When trigonal AuIn2SnBi (space group #156) is calculated with r²SCAN, the reflectance at 589 nm is 79.57 %, the refractive index at 589 nm is 1.561, the extinction coefficient at 589 nm is 4.900, the refractive index at 193 nm is 0.577 and the extinction coefficient at 193 nm is 1.859.

As measured, CuGaSe2 (I-42d) has a band gap of 1.65 eV (optical absorption). When chalcopyrite CuGaSe2 is calculated with HSE, the theoretical band gap Eg is 1.43 eV.

When C15 NbCr2 (under an applied pressure of 4.5 GPa) is calculated with GGA-PBEsol, the theoretical band gap Eg is 0.00 eV.

We ran r²SCAN on hexagonal Hf3Zr3PdSb2 (space group #189) ((0001) biaxial strain, ε∥ = +4.5%, ε⊥ = 0) and found that its electronic density of states near the Fermi level (within about 0.2 eV) is 0.529 states/eV per atom, its strain energy is 75.95 meV atom⁻¹ and its average in-plane stress (tensile positive) is 11.39 GPa.

We ran PET-MAD-S 1.6 (machine-learned potential) on monoclinic Ga3AlN3Sb (space group #6) (remark: without LO-TO splitting) and found that its ω_max(Γ) is 782 cm^-1.

When tetragonal Hf5Mo4Fe (space group #123) is calculated with SevenNet-l3i5 (machine-learned potential), the VRH shear modulus G is 23.85 GPa, the isotropic Young's modulus in the Voigt–Reuss–Hill (VRH) scheme is 68.41 GPa, the elastic constant C11 is 230.9 GPa, the elastic constant C12 is 144.1 GPa, the elastic constant C13 is 148.6 GPa and the elastic constant C33 is 217.6 GPa.

We ran GGA-PBEsol on orthorhombic TiPdGe (space group #62) ((100) in-plane biaxial strain of -0.5%) and found that its reflectance at 589 nm is 55.02 %, its refractive index at 589 nm is 3.313, its extinction coefficient at 589 nm is 3.295, its refractive index at 193 nm is 1.546 and its extinction coefficient at 193 nm is 2.021.

When hcp Cu (space group #194) is calculated with GFN1-xTB (tight binding) (remark: without LO-TO splitting), the ω_max(Γ) is 149 cm^-1.

We ran GGA-PBEsol on orthorhombic AuCu2GeTe4 (space group #40) and found that its formation energy per atom is -0.01 eV per atom.

Experimentally, PtCoO2 (R-3m) has a = 2.823, c = 17.808 Å (delafossite, hexagonal setting, powder XRD). When delafossite PtCoO2 is calculated with r²SCAN, the lattice parameter along the a axis is 2.822 Å, the unit-cell parameter c is 17.80 Å, the crystal density is 11.61 g cm⁻³, the average nearest-neighbor distance ⟨dNN⟩ is 1.921 Å, the shortest Co–X distance (X in the first shell) is 1.894 Å and the largest Co–ligand distance in the first coordination shell is 1.894 Å.

When YSc2Si4 (space group Immm) is calculated with WC, the electronic density of states near the Fermi level (within about 0.2 eV) is 0.328 states/eV per atom.

When monoclinic Sc2CoGaGe (space group #12) (-4.5% [100] uniaxial strain) is calculated with HSE, the electronic density of states near the Fermi level (within about 0.2 eV) is 0.391 states/eV per atom.

When La3Pb7 (space group Cmmm) is calculated with PET-OMat-S (machine-learned potential) (remark: without LO-TO splitting), the ω_max(Γ) is 120 cm^-1.

We ran vdW-DF3-opt2 on orthorhombic CSe2 (space group #60) (remark: doubtful) and found that its harmonic mean of the directional hole effective masses is 0.969 m_e.

We ran GGA-PBEsol on Ta8V3CrIr4 (space group Pm-3m) and found that its electronic density of states near the Fermi level (within about 0.4 eV) is 0.663 states/eV per atom.

When tetragonal Ca6SnSiO2 (space group #123) is calculated with r²SCAN, the lattice parameter along the a axis is 6.744 Å, the unit-cell parameter c is 4.763 Å, the crystal density is 3.214 g cm⁻³ and the average nearest-neighbor distance ⟨dNN⟩ is 2.578 Å.